trigonal Al2LuO6Y [P-3m1, No. 164] (+3.6% axial strain in the [0001] direction) was studied in DFT (r2SCAN), where its a equals 3.369 Å, its length of lattice vector c equals 11.85 Å, its D_calc equals 5.899 g/cm^3, its nearest-neighbor distance averaged over all atoms equals 1.950 Å, its minimum distance from Al to its nearest neighbors equals 1.854 Å and its longest Al bond length in the first coordination shell equals 1.945 Å.
Within DFT-PBEsol, trigonal Co2NiSi6 [P-3m1, No. 164] ((0001) biaxial strain, ε = -0.5%) is found to have a perpendicular strain ε_⊥ along the (0001) normal of 0.295 %.
Within LAK, cubic lithium oxide (Li2O) [Fm-3m, No. 225] ((111) biaxial strain, ε = -2%) (remark: doubtful: the cell isn't fully relaxed; without LO-TO splitting) is found to have a highest phonon wavenumber at q = 0 (without LO–TO splitting) of 638 cm-1. As measured, unstrained Li2O (antifluorite, Fm-3m) has a highest zone-centre phonon of 520 cm⁻¹ (powder, Raman spectroscopy).
cubic FeMn6Ni [Pm-3, No. 200] was studied in DFT-PBEsol (remark: doubtful: the average over energy may be far from the value at the Fermi level itself, and can even change the other way), where its density of states within about 0.2 eV of the Fermi energy equals 1.410 states/eV per atom.